Calculated properties

orthorhombic HfSiO4(010) surface (space group No. 65), t_film = 13.0 Å by GGA-PBE → IP 7.5 eV
rhombohedral perovskite AlLaO3 by GGA-PBEsol → K0 196 GPa [experimental value: bulk modulus 195.8 GPa (average of Carpenter et al.'s measured elastic constants)]
cubic AlZnSc2 (space group No. 225), V_{Zn}^×, relative to the pure elements, supercell of 32 atoms by GGA-PBEsol (remark: doubtful) → energy of formation 1.7 eV
BiIn, (100)-oriented film, ca. 10 Å thick, outermost bismuth exchanged for antimony by LDA → average DOS within approximately ±0.2 eV of the Fermi level 0.354 states/eV per atom
tetragonal Ti2PbSrO6 (space group No. 121) by GGA-PBEsol (remark: doubtful: the cell and its end members may not have kept one structure) → energy relative to the composition-weighted average of SrTiO3 and PbTiO3 in their I4/mcm forms -0.730 meV atom⁻¹
trigonal In2SeS (space group No. 156), two-dimensional (2D) nanosheet, thickness of 2 layers by HSE06@PBE → theoretical VBM–CBM gap 1.9 eV
ZrSi2O6 (space group C222) by GGA-PBE → theoretical VBM–CBM gap 5.0 eV
Bi2Se (space group P-3m1), neutral Bi vacancy (site 2 of 4), 36-atom cell by r²SCAN → mean outward displacement of first-shell atoms from the defect site 0.157 angstrom, maximum host-atom displacement Δr_max 1.282 angstrom
orthorhombic Y2CN3Br (space group No. 65) by MACE-MPA-0 (machine-learned potential) → polycrystalline shear modulus in the Voigt-Reuss-Hill approximation 28.07 GPa, aggregate Young's modulus Y (VRH) 76.25 GPa
BiSbSe2Te (space group R3m), sheet, 1 layer by PBE+D3(BJ) → average electron effective mass 0.10 m_e
triclinic Na2H6SeSO10 (space group No. 1) by GGA-PBEsol → volume 11 Å^3/atom
Ca2Si3B (space group R32) by GGA-PBEsol → average DOS within approximately ±0.4 eV of the Fermi level 0.283 states/eV per atom
α-GeSe (space group Pnma), sheet, 4 layers by optB88-vdW → IP 4.8 eV [experimental value: GeSe (orthorhombic (GeS-type, Pnma)): ionisation energy 5.47 eV (photoemission)]
Hf3VN4 (space group C2/m) by MACE-MPA-0 (machine-learned potential) → volume 11 Å^3/atom
trigonal ZnCdO2 (space group No. 156), Fe_{Zn}, ε_biaxial = -0.75%, strain plane (0001) in the ordered-cell basis, doping level 1/9 by GGA-PBEsol (remark: doubtful: the moment doesn't fit the electron count, so bands are partly filled on this k-mesh) → net spin magnetic moment per cell 4.667 Bohr magnetons, largest single-site spin moment (m_max) 3.800 Bohr magnetons
hexagonal ZrHfN2(11-20) surface (space group No. 187), t_film = 4.7 Å by optB88-vdW → average DOS within approximately ±0.2 eV of the Fermi level 0.642 states/eV per atom
hexagonal Pt5Ca (space group No. 191) by WC → average DOS within approximately ±0.4 eV of the Fermi level 0.664 states/eV per atom
monoclinic Pd2GeSi (space group No. 6) by GGA-PBEsol → E_f -0.6 eV/atom
hexagonal PdPtSi(10-10) surface (space group No. 189), t_film = 22.2 Å by GGA-PBEsol → average nearest-neighbor distance 2.424 angstrom, separation of the film's two opposite outermost atomic planes 20.70 angstrom, shortest nearest-neighbor distance 2.333 angstrom
orthorhombic MgLi2(100) surface (space group No. 63), t_film = 12.2 Å by GGA-PBE → specific surface energy 0.6 J m-2
monoclinic TiSiO4 (space group No. 13) by GGA-PBE (remark: doubtful: it includes the strain energy of another functional's geometry) → E_f -2.7 eV/atom
hexagonal VNbN2 (space group No. 187) by PET-MAD-S 1.6 (machine-learned potential) → E_f -1.3 eV/atom
trigonal Ti3Se4Te2 (space group No. 164), Sb_{Te}, on 1 of 8 sublattice sites by r2SCAN+rVV10 (remark: doubtful: it includes the strain energy of another functional's geometry) → substitution energy 1.2 eV
hcp Cd (space group P63/mmc) by r²SCAN → average DOS within approximately ±0.4 eV of the Fermi level 0.244 states/eV per atom
SnGe5N8 (space group Pm) by GGA-PBEsol → volume 13 Å^3/atom
wurtzite InSb by GGA-PBE (remark: doubtful: it includes the strain energy of another functional's geometry) → E_f -0.1 eV/atom [experimental value: InSb (zincblende, F-43m): formation enthalpy -30.5 kJ/mol, or -0.158 eV/atom (300 K)]
α-cristobalite-like CO2 (space group P41212), B substituting for C, 25% B by GGA-PBEsol → net spin magnetic moment per cell 0.940 Bohr magnetons, largest single-site spin moment (m_max) 0.092 Bohr magnetons
monoclinic Sn2Ge2SeTe3(010) surface (space group No. 8), t_film = 10.8 Å by LAK → IP 4.7 eV
wurtzite BP by HSEsol → theoretical lowest direct bandgap 3.603 eV [experimental value: BP (F-43m): smallest direct gap 4.25 eV (film, photo- and electroreflectance)]
orthorhombic Cd3Se2S(010) surface (space group No. 36), t_film = 3.7 Å by HSE06@PBE → E_vac − E_CBM 3.6 eV
trigonal VSe2 (space group No. 164), two-dimensional (2D) nanosheet, thickness of 2 layers by LDA → average DOS within approximately ±0.2 eV of the Fermi level 0.811 states/eV per atom
tetragonal Ti2CaBaO6 (space group No. 121) by LDA → length of lattice vector a 5.453 angstrom, unit cell dimension c 7.830 angstrom, crystal density 5.264 g cm⁻³, average nearest-neighbor distance 2.076 angstrom, average nearest-neighbor distance around Ti (CN = 6) 1.954 angstrom